Computed values

Sr2IrPtIn4 (Amm2) was studied in DFT (LDA), where its density of states within about 0.2 eV of the Fermi level equals 0.445 states/eV per atom.

Within MS-PBEl, AlTe (Fm-3m) ([001] axis strained uniaxially by +0.75%) is found to have a density of states within about 0.2 eV of the Fermi level of 0.430 states/eV per atom, a mean Fermi velocity of 10.15 10⁵ m/s, an energy relative to the unstrained cell of 0.363 meV/atom and a uniaxial stress, positive in tension of 0.690 GPa.

PdPtNi2 (P4/mmm) was studied in r²SCAN+SOC, where its density of states within about 0.2 eV of the Fermi level equals 1.202 states/eV per atom, its largest spin moment on one atom equals 0.897 μB and its largest orbital moment on one atom, in size equals 0.119 μB.

Within LAK, Co2TiAl (P4/mmm) (remark: doubtful) is found to have a density of states within about 0.2 eV of the Fermi level of 0.262 states/eV per atom, a mean Fermi velocity of 4.732 10⁵ m/s, a spin polarisation near the Fermi level of 97.14 % and a largest spin moment on one atom of 1.020 μB. Measurements on Co2TiAl (Fm-3m) find an ordered moment of 0.35 μB (for Co).

Au3Zn2Al (Cmmm) (pressurized to 5 GPa) was studied in DFT-HSE06, where its density of states within about 0.2 eV of the Fermi level equals 0.165 states/eV per atom.

Within DFT-PBEsol, TaVGa2 (Amm2) is found to have a density of states within about 0.2 eV of the Fermi level of 0.366 states/eV per atom, a mean Fermi velocity of 3.543 10⁵ m/s, a shear modulus (Hill average) of 52.15 GPa, a Young's modulus (Hill average) of 141.7 GPa, a Poisson's ratio (Hill average) of 0.359 and a longitudinal speed of sound in a polycrystal of 4.813 km/s.

Within DFT (LDA), B2Al2P3Sb (R3m) is found to have a density of states within about 0.2 eV of the Fermi level of 0.253 states/eV per atom.

In4Te3 (R-3m) (on the lattice of Bi4Te3) was studied in DFT-r2SCAN, where its density of states within about 0.2 eV of the Fermi level equals 0.392 states/eV per atom.

WP2 (Immm) (at the lattice parameters of TaP2) was studied in DFT-PBEsol, where its density of states within about 0.2 eV of the Fermi level equals 0.534 states/eV per atom, its Drude plasma energy (mean over directions) equals 3.739 eV and its resistivity times mean free path, ρλ (mean over directions) equals 15.40 10⁻¹⁶ Ω m².

Within HISS, VMo3N4 (P-6m2) is found to have a density of states within about 0.2 eV of the Fermi level of 0.265 states/eV per atom.

Within mBEEF, Zr3NbN4 (Pmm2) is found to have a density of states within about 0.2 eV of the Fermi level of 0.378 states/eV per atom.

ordered Ba0.5Ca0.5 (P63/mmc) (at the lattice parameters of BaSr) was studied in HISS+SOC, where its density of states within about 0.2 eV of the Fermi level equals 1.339 states/eV per atom and its mean Fermi velocity equals 2.964 10⁵ m/s.

MgNiP (P-6m2) was studied in TM, where its density of states within about 0.2 eV of the Fermi level equals 0.401 states/eV per atom and its mean Fermi velocity equals 6.999 10⁵ m/s.

Within r²SCAN+SOC, NbSiAs (P4/nmm) is found to have a density of states within about 0.2 eV of the Fermi level of 0.182 states/eV per atom.

HfS (P63/mmc) (at the lattice parameters of TiS) was studied in OFR2, where its density of states within about 0.2 eV of the Fermi level equals 0.372 states/eV per atom and its mean Fermi velocity equals 4.644 10⁵ m/s.

Within r²SCAN+SOC, ScPt2Ag (I4/mmm) is found to have a density of states within about 0.2 eV of the Fermi level of 0.318 states/eV per atom and a mean Fermi velocity of 6.231 10⁵ m/s.